Calculated properties

Compound  Space group  Theory  Mean atomic volume [Å³/atom]  expt.
CsSi2O3N  #182  r2SCAN+rVV10  15.4  -
Sr4Fe4O11  Cmmm  r2SCAN meta-GGA  12.1  volume 12.17 Å³/atom (diffraction)
LiBeBN2  #84  DFT (PBE)  9.1  -
Sr2InTaO6  #14  r2SCAN meta-GGA  13.6  volume 13.35 Å³/atom (diffraction)
Co2As  P-62m  DFT (PBE)  12.1  -
Rh5Be4Ge  P4/nmm  r2SCAN meta-GGA  11.2  -
Mn2FeMoO6  #1  r2SCAN+U  11.2  -
Li3Zn2B2O5(BO3)  #8  r2SCAN meta-GGA  9.7  -